When Ag3Ti (space group Pm-3m, #221) is calculated with PBE, the cell volume per atom is 18.0 Å3/atom.

We ran PBE on GaAlIn4Sb6 (space group P3m1, #156) (-0.8% biaxial strain parallel to (0001)) and found that its cell volume per atom is 34.0 Å3/atom.

We ran PET-OMat-S (machine-learned potential) on Zn2AsBr (space group P3m1) and found that its cell volume per atom is 27.5 Å3/atom.

When Co6NbTa (space group P-6m2, #187) (+2.4% axial strain in the [1-100] direction) is calculated with SevenNet-0 (machine-learned potential), the cell volume per atom is 12.1 Å3/atom.

We ran rVV10 on Ge2VAsS5 (space group P3m1, #156) and found that its cell volume per atom is 20.1 Å3/atom.

When Bi2Pd2Ba (space group P4/mmm, #123) is calculated with PET-OMat-S (machine-learned potential), the cell volume per atom is 28.0 Å3/atom.

We ran rVV10 on Sn4Ge4Te9S3 (space group P1) (-3% uniaxial strain along [100]) and found that its cell volume per atom is 32.1 Å3/atom.

When AgLi3Cl4 (space group R-3m, #166) is calculated with PBEsol, the cell volume per atom is 17.3 Å3/atom.

Measurements on unstrained Na3MnCPO7 (P21/m) find a volume of 12.04 Å³/atom (diffraction). When Na3MnCPO7 (space group P21/m) (+0.8% uniaxial strain along [010]) is calculated with MACE-MPA-0 (machine-learned potential), the cell volume per atom is 12.6 Å3/atom.

When HgCd2MgS4 (space group P1, #1) (56% unlike-species pairs, P1 ordering) is calculated with PBEsol, the cell volume per atom is 24.4 Å3/atom.

When MgScS2I (space group I-4m2) (+0.75% biaxial strain in the (001) plane) is calculated with PBEsol, the cell volume per atom is 26.4 Å3/atom.

When SbTaAs2Cl2 (space group P3m1) (at 8 GPa) is calculated with PBE+D3(BJ), the cell volume per atom is 18.6 Å3/atom.

We ran PBEsol on Sr8Sb4OH2 (space group I4/mmm) and found that its cell volume per atom is 28.1 Å3/atom.

We ran PW91 on Ti3HfSi2Ge2 (space group Pm, #6) (+2% axial strain in the [100] direction) and found that its cell volume per atom is 16.4 Å3/atom.

We ran PBEsol+D3(BJ) on HgZn3Se2Te2 (space group P3m1) and found that its cell volume per atom is 26.6 Å3/atom.

Measurements on As2O5 (P212121) find a volume of 12.07 Å³/atom (diffraction). We ran LDA on As2O5 (arsenic anhydride) (space group Fdd2, #43) and found that its cell volume per atom is 14.0 Å3/atom.

When orthorhombic SnTi3 (+1% axial strain in the [010] direction) is calculated with r²SCAN, the cell volume per atom is 17.9 Å3/atom.

Measurements on PtS2 (P-3m1) find a volume of 18.26 Å³/atom (diffraction). We ran LDA on PtS2 (platinum disulphide) (space group P-3m1, #164) and found that its cell volume per atom is 16.4 Å3/atom.

In the lab, unstrained NbO2 (I41/a) shows a volume of 11.72 Å³/atom (diffraction). We ran PET-OMAD-S (machine-learned potential) on NbO2 (space group C2/m) (-3% uniaxial strain along [001]) (remark: doubtful: it relaxed to a cell whose proportions differ from the given one's by over 8%) and found that its cell volume per atom is 12.9 Å3/atom.

We ran PBEsol on AlGa3N4 (space group Pm, #6) (38% unlike-species pairs, Pm ordering) and found that its cell volume per atom is 11.1 Å3/atom.

We ran revPBE on TaNbN2 (space group P3m1) and found that its cell volume per atom is 13.3 Å3/atom.

We ran PBE on MoCrN2 (space group P-3m1, #164) (-1.5% biaxial strain parallel to (11-20)) (remark: doubtful) and found that its cell volume per atom is 8.9 Å3/atom.

We ran Stillinger-Weber (force field) on ZnCdS2 (space group P3m1, #156) and found that its cell volume per atom is 22.1 Å3/atom.

We ran LDA on MgZn2S3 (space group Imm2) and found that its cell volume per atom is 19.7 Å3/atom.

We ran r²SCAN on LaLuTaNbO8 (space group P2) and found that its cell volume per atom is 12.9 Å3/atom.

When K3Cl2Br (space group P-3m1, #164) (+2% biaxial strain parallel to (0001)) is calculated with CHGNet 0.3.0 (machine-learned potential), the cell volume per atom is 29.5 Å3/atom.

When GeSnSSe (space group R3m) (+2% biaxial strain in the (0001) plane) is calculated with PBEsol, the cell volume per atom is 23.1 Å3/atom.

We ran r²SCAN on Zn9Co2K (space group P6/mmm, #191) (6 GPa) and found that its cell volume per atom is 14.3 Å3/atom.

We ran SevenNet-l3i5 (machine-learned potential) on V6GeSi (space group Pm-3, #200) and found that its cell volume per atom is 13.3 Å3/atom.

When MoW2NbS8 (space group Pmm2, #25) (+1% biaxial strain parallel to (010)) is calculated with PBE+D3(BJ), the cell volume per atom is 17.9 Å3/atom.

We ran PET-MAD-S 1.6 (machine-learned potential) on Hf2Ni3Si4 (space group Cmce) and found that its cell volume per atom is 13.3 Å3/atom.

We ran PBE on Ga4AsSb3 (space group P-43m, #215) and found that its cell volume per atom is 28.4 Å3/atom.